Calculated properties

We ran DFT-HSE06 on MoAs$_{14}$O$_{24}$ (P1, no. 1) and found that its atomic volume is 20 Å^3/atom. We ran DFT-HSE06 on Ni$_{2}$FeSbO$_{6}$ (R3, no. 146) and found that its atomic volume is 10 Å^3/atom. We ran DFT-r2SCAN on Na$_{3}$TlO$_{2}$ (Pnma, no. 62) and found that its atomic volume is 17 Å^3/atom. As measured, it has a volume of 17.18 Å³/atom (diffraction). We ran DFT-r2SCAN on Cu$_{3}$Al (Pmmn, no. 59) and found that its atomic volume is 12 Å^3/atom. When AgCrO4 (P-1) is calculated with r²SCANh, the atomic volume is 14 Å^3/atom. When 3R-InSe is calculated with r²SCAN+rVV10, the atomic volume is 30 Å^3/atom. We ran DFT-r2SCAN on KRh$_{4}$Sb$_{12}$ (Im$\bar{3}$, no. 204) and found that its atomic volume is 24 Å^3/atom. When CaIr$_{2}$Zn$_{9}$ (I4$_{1}$/amd, no. 141) is calculated with DFT-r2SCAN, the atomic volume is 16 Å^3/atom.